r2SCAN meta-GGA predicts that Zr2Co3Si (space group P63/mmc) has a net magnetic moment μ of 0.00 μB/atom.
r2SCAN meta-GGA predicts that CeFe2CP (space group No. 63) has a calculated band gap of 0.00 eV.
r2SCAN meta-GGA gives RhPSe (space group No. 198) a density of 7.15 g/cc, a decomposition energy ΔEd (compound minus competing phases) of 15 meV per atom and a cohesive energy (E_coh) of 4.52 eV atom⁻¹. When it is measured, the density is 7.26 g/cm³ (pyrite type, 298 K, ordered, X-ray density).
HSEsol predicts that NaTlSe2 (space group No. 122) has a calculated smallest direct band-gap energy Eg,dir of 1.53 eV, a density of 5.15 g/cc and a decomposition energy ΔEd (compound minus competing phases) of -7 meV per atom.
HSE06+D3 predicts that (C2H3N)2(Br2) (space group No. 12) has a calculated band gap of 4.09 eV.
HSE06 hybrid DFT gives ordered K0.5Li0.5F (space group No. 15) a calculated band gap of 8.43 eV.
r2SCAN meta-GGA predicts that GdCu2I5 (space group No. 15) has a calculated band gap of 1.46 eV.
r²SCAN with spin-orbit coupling gives Ba2BiH (space group No. 129) a spin splitting at the top of the valence band with the r2SCAN meta-GGA of 0.000 meV, an αR (VBM, r2SCAN) of 0.00 eV Å, a spin splitting at the bottom of the conduction band with the r2SCAN meta-GGA of 0.000 meV, a r2SCAN Rashba coefficient αR at the CBM of 0.00 eV Å and a r2SCAN VBM valley splitting of 0.000 meV.
r2SCAN meta-GGA gives Ta2V3B4 (space group No. 187) a formation energy per atom of -0.80 eV atom⁻¹.
DFT (PBE) predicts that Li3BiSe3 (space group P63) has a net magnetic moment μ of 0.00 μB/atom.
HSE06 hybrid DFT gives BaSO4 (space group No. 216) a volume of 16.4 Å³ per atom. As measured, BaSO4 (Pnma) has a volume of 14.45 Å³/atom (diffraction).
r2SCAN meta-GGA predicts that KBaCeBiO6 (space group No. 216) has a density of 6.44 g/cc, a decomposition energy ΔEd (compound minus competing phases) of 7 meV per atom and a cohesive energy (E_coh) of 5.03 eV atom⁻¹.
HSE06 hybrid DFT predicts that SrCu2S2 (space group No. 164) has a calculated smallest direct band-gap energy Eg,dir of 2.21 eV.
r2SCAN meta-GGA gives K3(SeO4)F (space group I4/mcm) a net magnetic moment μ of 0.00 μB/atom.
r²SCAN+rVV10 gives CsAgTe (space group I4/mmm) a net magnetic moment μ of 0.00 μB/atom.
r²SCAN, on the structure from HSEsol gives CdAlGeN3 (space group No. 9) an ion-clamped dielectric constant from the r2SCAN meta-GGA of 5.26.